Calculated properties

compound  space group  case  method  remark  result  experimental value
Lu2S2Te (010)  Immm  13.1 Å thick film  HISS  -  computed smallest direct gap 3.078 eV  -
Ga2GeTe (110)  I-42d  8.4 Å thick film  hybrid DFT (HSE06)  -  computed smallest direct gap 1.546 eV  -
KHg2AlS4  I222  -  hybrid DFT (HSE06)  -  computed smallest direct gap 3.023 eV; mh* (harmonic average over directions) 1.473 mₑ  -
AuGaSe2  I-42m  -  HISS  -  computed smallest direct gap 2.516 eV; mh* (harmonic average over directions) 0.544 mₑ  -
thorium nitride fluoride (ThNF)  R-3m  (10-10) facet, 5.7 Å thick film  r2SCAN+SOC  -  computed smallest direct gap 0.940 eV  bulk ThNF (R-3m): band gap = 3.0 eV (approximate experimental value)
hafnium pentatelluride (HfTe5)  Cm  two-dimensional (2D) nanosheet, 3-layer-thick film  DFT (LDA)  -  computed smallest direct gap 0.340 eV  bulk HfTe5 (Cmcm): band gap = 0.03 eV (single crystal, Arrhenius fit of resistivity)
Ba2Cu2O3  C2/m  (100) surface, 12.9 Å film  r2SCAN+D4  -  computed smallest direct gap 2.257 eV  -
CuLi4NCl2  Immm  -  HSEsol  -  computed smallest direct gap 2.375 eV  -
Hf3PtS8  P2/m  sheet, 2 layers  HSE12  -  computed smallest direct gap 2.375 eV; mh* (harmonic average over directions) 0.374 mₑ  -
In5As2Sb3 (010)  Imm2  11.2 Å thick film  DFT (PBEsol)  -  computed smallest direct gap 0.384 eV  bulk InAs0.4Sb0.6 (alloy, F-43m): optical gap = 0.1 eV (298 K, approximate composition of gap minimum; may be raised by Moss-Burstein shift, optical absorption)
PdNaO6I  P312  -  DFT (r2SCAN)  -  computed smallest direct gap 2.102 eV  -
LiCaBi  Pnma  (100) surface, 7.7 Å film  hybrid DFT (HSE06)  -  computed smallest direct gap 0.959 eV  -
Cs2Ge3Te5  C2/m  -  DFT (r2SCAN)  doubtful: the gap is so narrow that the bands may be crossed or inverted  computed smallest direct gap 0.274 eV  -
ZnCd3S3Se (010)  Cm  6.1 Å thick film  hybrid DFT (HSE06)  -  computed smallest direct gap 2.996 eV  -
BeTlCl3  C2/m  (001) surface, 10.5 Å film  DFT (LDA)  -  computed smallest direct gap 4.156 eV  -
Hg3Zn2Te5  Imm2  (100) surface, 8.9 Å film  DFT (LDA)  -  computed smallest direct gap 0.850 eV  -
aluminum tetraoxycarbide (Al4CO4)  Cmc21  -  DFT (PBEsol)  -  computed smallest direct gap 3.905 eV  -
CdCu2GeSeTe3  Cm  -  hybrid DFT (HSE06)  -  computed smallest direct gap 0.742 eV  -
ZnCdO2 (100)  Pna21  8.8 Å thick film  HISS  -  computed smallest direct gap 2.616 eV  -
MgY2HfO6  P21/c  (010) surface, 5.7 Å film  r2SCAN+D3(BJ)  -  computed smallest direct gap 3.627 eV  -
CdBeSSe (11-20)  P3m1  9.5 Å thick film  DFT (r2SCAN)  -  computed smallest direct gap 2.197 eV  -
Cu2GeS2Te  Imm2  -  DFT (r2SCAN)  -  computed smallest direct gap 0.476 eV  -
palladium sulfide (PdS)  P42/mmc  (101) facet, 15.1 Å thick film  HISS  -  computed smallest direct gap 1.858 eV  bulk PdS (P42/m): band gap = 1.6 eV
Zn2Be2MgS5  R3m  -  N12-SX  -  computed smallest direct gap 4.183 eV; mh* (harmonic average over directions) 0.572 mₑ  -